Computed values

Task: estimate the DFT-r2SCAN result for HfTiO4 (hafnium titanate) in Pmc21, no. 26.
Answer: lattice parameter along the a axis 3.861 Å, length of lattice vector b 9.328 Å and unit-cell edge length c 6.136 Å

Q: What does DFT-PBEsol give for Ba2NbTiO6 (barium niobium titanium oxide) in P4/mmm, no. 123?
A: The lattice parameter along the a axis is 5.705 Å and the unit-cell edge length c is 4.039 Å.

Task: estimate the DFT-r2SCAN result for a Cu substitutional on Hg in CdHg2Te3 (cadmium mercury telluride) in C2, no. 5 (1 in every 8 substituted).
Answer: lattice parameter along the a axis 7.803 Å, length of lattice vector b 4.716 Å, unit-cell edge length c 10.34 Å, average distance from the dopant site to its 2 nearest neighbors 2.525 Å and relative change in volume per atom -3.419 %

Q: What does DFT-PBE give for a Ge substitutional on Al in MnAl2Te4 (manganese aluminum telluride) in I-42m, no. 121 (1 in every 8 substituted)?
A: The lattice parameter along the a axis is 6.007 Å, the unit-cell edge length c is 12.54 Å, the average distance from the dopant site to its 4 nearest neighbors is 2.771 Å and the relative change in volume per atom is 0.472 %.

Q: What does DFT-PBEsol give for a N substitutional on S (site 1 of 4) in MgZn5S4Te2 in P3m1, no. 156 (N doping level: 25%)?
A: The lattice parameter along the a axis is 3.958 Å, the unit-cell edge length c is 19.91 Å, the average distance from the dopant site to its 4 nearest neighbors is 2.319 Å and the relative change in volume per atom is -4.251 %.

Task: estimate the DFT-PBE result for Ga2NP in P3m1.
Answer: lattice parameter along the a axis 3.555 Å, unit-cell edge length c 5.900 Å, calculated density 4.744 g/cm3, mean nearest-neighbour (NN) spacing 2.090 Å and separation of the closest pair of atoms 1.978 Å

Task: estimate the DFT-r2SCAN result for an Al substitutional on Si in YScSi2O7 in C2, no. 5 (1 in every 6 substituted).
Answer: lattice parameter along the a axis 6.659 Å, length of lattice vector b 8.794 Å, unit-cell edge length c 4.742 Å, average distance from the dopant site to its 4 nearest neighbors 1.746 Å and relative change in volume per atom 1.646 %

Q: What does PBE+D3(BJ) give for β-InSe in P63/mmc (under -4.5% of biaxial strain in the (0001) plane)?
A: The lattice parameter along the a axis is 3.852 Å and the unit-cell edge length c is 17.21 Å.
In experiments on unstrained InSe (β, P63/mmc), a = 4, c = 16.62 Å (exfoliated flakes, X-ray diffraction).

Q: What does rev-vdW-DF2 give for SnGe2SeTe2 in P3m1, no. 156?
A: The lattice parameter along the a axis is 4.221 Å and the unit-cell edge length c is 10.78 Å.

Task: estimate the DFT-PBEsol result for PbAl2O4 (lead aluminate) in Ama2, no. 40.
Answer: lattice parameter along the a axis 8.465 Å, length of lattice vector b 9.209 Å, unit-cell edge length c 5.093 Å, calculated density 5.439 g/cm3, mean nearest-neighbour (NN) spacing 1.837 Å and mean interatomic distance between lead and its 3 nearest neighbouring atoms 2.377 Å
Experimentally, PbAl2O4 (Ama2) has a = 8.458, b = 9.234, c = 5.07 Å (diffraction, on the paper's own axes). Experimentally, PbAl2O4 (P21) has a density of 5640 kg/m³, or 5.64 g/cm³.

Q: What does DFT-PBE give for Sn2PbS3 (tin lead sulfide) in P-3m1, no. 164?
A: The lattice parameter along the a axis is 4.167 Å, the unit-cell edge length c is 10.21 Å, the calculated density is 5.850 g/cm3, the mean nearest-neighbour (NN) spacing is 2.935 Å and the separation of the closest pair of atoms is 2.923 Å.

Task: estimate the DFT-PBEsol result for Cu2Ga2S3Se in C2.
Answer: lattice parameter along the a axis 11.95 Å, length of lattice vector b 5.370 Å and unit-cell edge length c 5.385 Å